First-principles data

| Crystal | Symmetry | experiment | Functional | Atomic volume [Å3/atom] |
|---|---|---|---|---|
| Al6Ge5 | R-3c, no. 167 | - | r²SCAN | 20.1 |
| Pd2ZnSi | P21, no. 4 | - | r²SCAN | 14.0 |
| Al2CS | I-42d, no. 122 | - | HSE06 | 15.2 |
| SrCd2Ge2 | I4/mmm, no. 139 | volume 24.18 Å³/atom (diffraction) | r²SCAN | 23.9 |
| SrYSi4N7 | P63mc, no. 186 | volume 11.57 Å³/atom (diffraction) | HSE06 | 11.8 |
| Hf2MoO6 | P-1 | - | r2SCAN+U | 11.2 |
| rhombohedral Bi2Te3 | R-3m, no. 166 | volume 33.95 Å³/atom (diffraction) | r²SCAN | 36.5 |
| CsBr2F | P4/mmm, no. 123 | - | HSE06+D3 | 32.1 |
| BaMg3Pt2 | C2/m, no. 12 | - | r²SCAN | 22.7 |
| CaAg2Ga | Pnma, no. 62 | - | r²SCAN | 20.7 |
| orthorhombic SiAs2 | - | SiAs2 (Pa-3): volume 18.21 Å³/atom (diffraction) | vdW-DF-cx | 22.4 |
| Y2TeSe | R3m | - | r²SCAN | 27.0 |
| V2Co21B6 | Fm-3m, no. 225 | - | r²SCAN | 9.6 |
| CoSb3 skutterudite | - | volume 23.05 Å³/atom (diffraction) | r2SCAN+rVV10 | 23.0 |
| Ho3GaO6 | Cmc21 | volume 13.25 Å³/atom (diffraction) | r²SCAN | 13.0 |
| NaCl-type BaO | - | - | r²SCAN | 21.3 |
| Li32MnTa31O64 | P-6m2 | - | r²SCAN | 9.5 |
| ordered Ag2Te0.5Se2.5 | I4/m, no. 87 | - | r²SCAN | 21.9 |
| Ag5In2 | Cccm, no. 66 | - | r²SCAN | 19.2 |
| Hf6P2N | C2/m | - | r²SCAN | 17.0 |
| B2 CoGa | Pm-3m | volume 11.92 Å³/atom (diffraction) | r²SCAN | 11.7 |
| Pr3MgIn2 | P-3m1, no. 164 | - | r²SCAN | 29.8 |
| Ni2Ga3Ge | R3m | - | r²SCAN | 14.8 |
| Zn15SnO16 | Cm, no. 8 | - | B3LYP | 12.7 |